Compound, Space group, Functional, Remark, Result, measured
In2Al4P5As, "P3m1, No. 156", PET-OMAD-S (machine-learned potential), -, "elastic stiffness constant C44 31.14 GPa; Hill-averaged Poisson ratio 0.291; Vickers hardness predicted by an empirical model 5.401 GPa; speed of sound (longitudinal, polycrystalline) 5.885 km/s; shear sound speed (polycrystalline) 3.197 km/s; ΘD (elastic) 376.5 K", -
Li4SrSb2, "R-3m, No. 166", PET-OMAD-S (machine-learned potential), -, "elastic stiffness constant C44 15.64 GPa; Hill-averaged Poisson ratio 0.194; speed of sound (longitudinal, polycrystalline) 4.007 km/s; shear sound speed (polycrystalline) 2.469 km/s; ΘD (elastic) 287.5 K", -
La2LuAlO6, "R-3, No. 148", PBEsol, -, "elastic stiffness constant C44 27.03 GPa; highest Gamma-point phonon wavenumber of the calculated cell 695.9 cm^-1; Hill-averaged Poisson ratio 0.399; speed of sound (longitudinal, polycrystalline) 5.291 km/s; shear sound speed (polycrystalline) 2.170 km/s; ΘD (elastic) 314.4 K", -
CaAl2As2, R-3m, LDA, -, "elastic stiffness constant C44 40.09 GPa; Hill-averaged Poisson ratio 0.237; speed of sound (longitudinal, polycrystalline) 5.792 km/s; shear sound speed (polycrystalline) 3.401 km/s; ΘD (elastic) 398.9 K", -
TaNb4CN4, "P3m1, No. 156", MACE-MPA-0 (machine-learned potential), -, "elastic stiffness constant C44 96.76 GPa; Hill-averaged Poisson ratio 0.328; speed of sound (longitudinal, polycrystalline) 7.631 km/s; shear sound speed (polycrystalline) 3.862 km/s; ΘD (elastic) 578.6 K", -
AgTl3As2Se2, P-4m2, PET-OMAD-S (machine-learned potential), -, "elastic stiffness constant C44 23.36 GPa; Hill-averaged Poisson ratio 0.339; speed of sound (longitudinal, polycrystalline) 3.071 km/s; shear sound speed (polycrystalline) 1.517 km/s; ΘD (elastic) 164.3 K", -
ordered Cd0.6Hg0.4Se0.4Te0.6, "R3m, No. 160", PBEsol, -, "elastic stiffness constant C44 12.30 GPa; Hill-averaged Poisson ratio 0.358; speed of sound (longitudinal, polycrystalline) 3.081 km/s; shear sound speed (polycrystalline) 1.447 km/s; ΘD (elastic) 153.0 K", -
SnZn4Se5, "I-4, No. 82", MACE-MPA-0 (machine-learned potential), -, "elastic stiffness constant C44 6.58 GPa; Hill-averaged Poisson ratio 0.425; speed of sound (longitudinal, polycrystalline) 3.394 km/s; shear sound speed (polycrystalline) 1.222 km/s; ΘD (elastic) 138.7 K", -
hR24-WB3, -, PET-MAD-S 1.6 (machine-learned potential), -, "elastic stiffness constant C44 244.6 GPa; Hill-averaged Poisson ratio 0.186; speed of sound (longitudinal, polycrystalline) 7.902 km/s; shear sound speed (polycrystalline) 4.907 km/s; ΘD (elastic) 769.9 K", -
Ta3N2, "R-3c, No. 167", MACE-MPA-0 (machine-learned potential), -, "elastic stiffness constant C44 105.2 GPa; Hill-averaged Poisson ratio 0.338; speed of sound (longitudinal, polycrystalline) 5.396 km/s; shear sound speed (polycrystalline) 2.668 km/s; ΘD (elastic) 386.8 K", -
SrMgAu2Ga2, P-3m1, SevenNet-0 (machine-learned potential), -, "elastic stiffness constant C44 8.47 GPa; Hill-averaged Poisson ratio 0.390; speed of sound (longitudinal, polycrystalline) 2.946 km/s; shear sound speed (polycrystalline) 1.252 km/s; ΘD (elastic) 150.3 K", -
ordered GaSb0.2As0.8, "I-4m2, No. 119", GFN1-xTB (tight binding), -, "elastic stiffness constant C44 32.77 GPa; Hill-averaged Poisson ratio 0.296; Vickers hardness predicted by an empirical model 4.005 GPa; speed of sound (longitudinal, polycrystalline) 4.235 km/s; shear sound speed (polycrystalline) 2.280 km/s; ΘD (elastic) 259.0 K", -
WIr4Al3, "P4/mmm, No. 123", PET-OMat-S (machine-learned potential), -, "elastic stiffness constant C44 157.7 GPa; Hill-averaged Poisson ratio 0.268; speed of sound (longitudinal, polycrystalline) 5.348 km/s; shear sound speed (polycrystalline) 3.012 km/s; ΘD (elastic) 413.4 K", -
tetragonal AgGaS2, -, PBEsol, -, "elastic stiffness constant C44 27.03 GPa; Hill-averaged Poisson ratio 0.362; speed of sound (longitudinal, polycrystalline) 4.607 km/s; shear sound speed (polycrystalline) 2.139 km/s; ΘD (elastic) 260.3 K", "C44 24.1 GPa (chalcopyrite, Brillouin scattering), Poisson's ratio 0.37, Debye temperature 255 K"
LiRuAs, "P-62m, No. 189", MACE-MPA-0 (machine-learned potential), -, "elastic stiffness constant C44 45.65 GPa; Hill-averaged Poisson ratio 0.323; speed of sound (longitudinal, polycrystalline) 4.605 km/s; shear sound speed (polycrystalline) 2.354 km/s; ΘD (elastic) 325.5 K", -
ordered RbZnAs0.5Sb0.5, "P-6m2, No. 187", PBEsol, -, "elastic stiffness constant C44 12.77 GPa; Hill-averaged Poisson ratio 0.240; speed of sound (longitudinal, polycrystalline) 3.490 km/s; shear sound speed (polycrystalline) 2.042 km/s; ΘD (elastic) 215.8 K", -
KSnSb, "R3m, No. 160", PET-OMat-S+D3(BJ) (machine-learned potential), -, "elastic stiffness constant C44 14.82 GPa; Hill-averaged Poisson ratio 0.233; speed of sound (longitudinal, polycrystalline) 3.161 km/s; shear sound speed (polycrystalline) 1.865 km/s; ΘD (elastic) 186.4 K", -
HfAuIn, "F-43m, No. 216", PBEsol, -, "elastic stiffness constant C44 69.16 GPa; Hill-averaged Poisson ratio 0.302; speed of sound (longitudinal, polycrystalline) 4.046 km/s; shear sound speed (polycrystalline) 2.156 km/s; ΘD (elastic) 257.3 K", -
BaRhIrAl2, I-4m2, PET-OMat-S (machine-learned potential), -, "elastic stiffness constant C44 37.61 GPa; Hill-averaged Poisson ratio 0.230; speed of sound (longitudinal, polycrystalline) 3.866 km/s; shear sound speed (polycrystalline) 2.290 km/s; ΘD (elastic) 271.4 K", -
BaNi2Ge2O7, "I4/mmm, No. 139", rigid-ion Morse (force field), not the ground state, "elastic stiffness constant C44 132.1 GPa; Hill-averaged Poisson ratio 0.292; speed of sound (longitudinal, polycrystalline) 6.977 km/s; shear sound speed (polycrystalline) 3.779 km/s; ΘD (elastic) 569.1 K", -
NaZnSb, "P-6m2, No. 187", PET-MAD-S 1.6 (machine-learned potential), -, elastic stiffness constant C44 4.04 GPa; Hill-averaged Poisson ratio 0.297, -
Ru3AlNi2, "P3m1, No. 156", PET-OMat-S (machine-learned potential), -, "elastic stiffness constant C44 101.1 GPa; Hill-averaged Poisson ratio 0.286; speed of sound (longitudinal, polycrystalline) 6.265 km/s; shear sound speed (polycrystalline) 3.431 km/s; ΘD (elastic) 485.0 K", -
In4Ga3N7, R3m, PBEsol, -, "elastic stiffness constant C44 54.14 GPa; Hill-averaged Poisson ratio 0.311; Vickers hardness predicted by an empirical model 9.840 GPa; speed of sound (longitudinal, polycrystalline) 5.986 km/s; shear sound speed (polycrystalline) 3.134 km/s; ΘD (elastic) 436.1 K", -
Mo3SSe5, "P3m1, No. 156", r2SCAN+rVV10, -, elastic stiffness constant C44 11.64 GPa; Hill-averaged Poisson ratio 0.230, -
chalcopyrite CuInS2, -, PBEsol, -, "elastic stiffness constant C44 38.68 GPa; Hill-averaged Poisson ratio 0.343; speed of sound (longitudinal, polycrystalline) 4.789 km/s; shear sound speed (polycrystalline) 2.341 km/s; ΘD (elastic) 284.7 K", Debye temperature 264 K (bulk)
Al3N2As, "P63mc, No. 186", PET-OMAD-S (machine-learned potential), -, "elastic stiffness constant C44 50.01 GPa; Hill-averaged Poisson ratio 0.324; speed of sound (longitudinal, polycrystalline) 7.172 km/s; shear sound speed (polycrystalline) 3.662 km/s; ΘD (elastic) 509.9 K", -
LiNa2BiBr6, R3, PET-MAD-S 1.6 (machine-learned potential), -, "elastic stiffness constant C44 5.02 GPa; Hill-averaged Poisson ratio 0.266; speed of sound (longitudinal, polycrystalline) 2.315 km/s; shear sound speed (polycrystalline) 1.308 km/s; ΘD (elastic) 137.5 K", -
NiAg, "R-3m, No. 166", PET-OMat-S (machine-learned potential), -, "elastic stiffness constant C44 31.55 GPa; Hill-averaged Poisson ratio 0.356; speed of sound (longitudinal, polycrystalline) 4.298 km/s; shear sound speed (polycrystalline) 2.035 km/s; ΘD (elastic) 280.6 K", -
HfTi2SnC4, "P3m1, No. 156", PET-OMat-S (machine-learned potential), -, "elastic stiffness constant C44 55.01 GPa; Hill-averaged Poisson ratio 0.341; speed of sound (longitudinal, polycrystalline) 5.827 km/s; shear sound speed (polycrystalline) 2.860 km/s; ΘD (elastic) 392.0 K", -
AuAlS2, "P63/mmc, No. 194", PET-OMat-S (machine-learned potential), -, elastic stiffness constant C44 1.80 GPa; Hill-averaged Poisson ratio 0.392, -
ZnY2GeO6, "R-3, No. 148", PET-OMat-S (machine-learned potential), -, "elastic stiffness constant C44 41.57 GPa; Hill-averaged Poisson ratio 0.320; speed of sound (longitudinal, polycrystalline) 5.713 km/s; shear sound speed (polycrystalline) 2.938 km/s; ΘD (elastic) 432.2 K", -
TiTa3C2, "P3m1, No. 156", SevenNet-0 (machine-learned potential), doubtful: the cell is unstable against strain in DFT, "elastic stiffness constant C44 54.69 GPa; Hill-averaged Poisson ratio 0.345; speed of sound (longitudinal, polycrystalline) 5.053 km/s; shear sound speed (polycrystalline) 2.457 km/s; ΘD (elastic) 342.8 K", -